First-principles data

When Ir3In (Pm-3m) is calculated with LDA (remark: without LO-TO splitting), the highest-frequency Γ mode without LO–TO splitting is 218 1/cm.

When B$_{3}$NP$_{2}$ (Imm2) (+1.2% strain applied along the [001] axis) is calculated with PET-OMAD-S (machine-learned potential), the volume is 10 Å3/atom.

When LaCuAlSi$_{2}$ (I4mm) is calculated with r²SCAN, the formation energy is -0.5 eV atom⁻¹.

When SrGaAs (P3m1) is calculated with PET-OMAD-S (machine-learned potential), the C44 is 34.74 GPa, the Poisson's ratio (Voigt–Reuss–Hill average) is 0.281, the longitudinal wave velocity of the polycrystalline aggregate is 3.756 km s⁻¹, the polycrystalline transverse sound velocity is 2.072 km s⁻¹ and the elastic Debye temperature θ$_{D}$ is 234.9 K.

When MoCo (P4/mmm) (+2% isotropic strain within the (001) plane) is calculated with GGA-PBEsol, the DOS within ~0.2 eV of E$_{F}$ is 0.777 states/eV per atom, the ⟨v$_{F}$⟩ is 4.434 10⁵ m/s, the ΔE vs. the undeformed cell is 14.04 meV atom⁻¹ and the average in-plane stress (σ$_{xx}$ + σ$_{yy}$)/2 (tensile > 0) is 8.855 GPa.

When Au$_{2}$S$_{2}$IBr (P1) is calculated with optB86b-vdW, the calculated electronic band gap is 0.4 eV.

When LaLuCu$_{2}$O$_{4}$ (P$\bar{3}$m1) is calculated with SevenNet-l3i5+D3(BJ) (machine-learned potential) (remark: without LO-TO splitting), the highest-frequency Γ mode without LO–TO splitting is 736 1/cm.

We ran LDA on K$_{2}$SrCd$_{2}$S$_{4}$ (C2/m) and found that its calculated electronic band gap is 1.4 eV.

We ran r²SCAN on ZrVRu$_{2}$ (P4/mmm) (with the lattice vectors of ZrTaRu$_{2}$) and found that its DOS within ~0.2 eV of E$_{F}$ is 0.748 states/eV per atom, its ⟨v$_{F}$⟩ is 2.665 10⁵ m/s, its DOS spin polarization near E$_{F}$ is 62.23 % and its maximum local spin moment is 0.797 Bohr magnetons.

We ran GGA-PBEsol on zinc silicate phase II (pressure: 3 GPa) and found that its ε$_{s}$ is 10. When Zn2SiO4 (willemite, R-3) at ambient pressure is measured, the static permittivity is 6.6 (ceramic, millimetre-wave frequency).

We ran MACE-MPA-0 (machine-learned potential) on V$_{3}$GaO$_{6}$ (R3) and found that its lowest optical phonon frequency at Γ (imaginary shown as negative) is 139.0 1/cm.

When Cs2Ag2TiS4 (C222) is calculated with HSE, the volume is 29 Å3/atom. Experimentally, Cs2Ag2TiS4 (P42/mcm) has a volume of 27.35 Å³/atom (153 K, diffraction).

We ran GGA-PBEsol on Ga$_{4}$Al$_{2}$P$_{3}$As$_{3}$ (P$\bar{4}$m2) (+4.5% strain along [100], no Poisson relaxation) and found that its lowest optical phonon frequency at Γ (imaginary shown as negative) is 57.25 1/cm.

When KNaLi$_{2}$Se$_{2}$ (P4mm) is calculated with GGA-PBEsol, the Voigt–Reuss–Hill shear modulus is 15.19 GPa, the polycrystalline Young's modulus (Hill) is 38.59 GPa, the C11 is 58.75 GPa, the C12 is 8.58 GPa and the C13 is 20.76 GPa.

We ran SCAN+rVV10 on t-hafnia (-2.4% isotropic strain within the (100) plane) and found that its ΔE vs. the undeformed cell is 13.07 meV atom⁻¹ and its average in-plane stress (σ$_{xx}$ + σ$_{yy}$)/2 (tensile > 0) is -8.702 GPa.

When ZrV$_{2}$Nb$_{3}$ (Imm2) is calculated with r²SCAN+D3(BJ) (remark: doubtful: it includes the strain energy of another functional's geometry), the mixing energy relative to VNb and ZrNb in the Fd$\bar{3}$m structure is 32.55 meV atom⁻¹.

We ran GGA-PBEsol on Mg$_{2}$CdZnTe$_{4}$ (I$\bar{4}$) and found that its electron effective mass is 0.13 m_e.

We ran EAM (force field) on Ti$_{2}$Ag (I4/mmm) (-1% strain applied along the [001] axis) and found that its lowest optical phonon frequency at Γ (imaginary shown as negative) is 114.8 1/cm.

We ran SevenNet-l3i5 (machine-learned potential) on Cu$_{2}$Zn$_{4}$AlSi (P$\bar{6}$m2) (remark: without LO-TO splitting) and found that its highest-frequency Γ mode without LO–TO splitting is 321 1/cm.

When InGa$_{3}$P$_{3}$As (Amm2) (+0.5% strain applied along the [001] axis) is calculated with HSE (remark: without LO-TO splitting), the highest-frequency Γ mode without LO–TO splitting is 365 1/cm.

When niobium monosulfide (I4$_{1}$md) is calculated with HSE, the calculated electronic band gap is 0.0 eV.

When Cu$_{2}$CdGeTe$_{4}$ (I$\bar{4}$2m) is calculated with PET-OMat-S+D3(BJ) (machine-learned potential), the volume is 28 Å3/atom.

When Cu3Sc3SeS5 (P31m) is calculated with r²SCAN, the formation energy is -1.3 eV atom⁻¹.

When MnFe$_{2}$CuN (P4/mmm) is calculated with GGA-PBEsol, the K$_{0}$ is 222 GPa.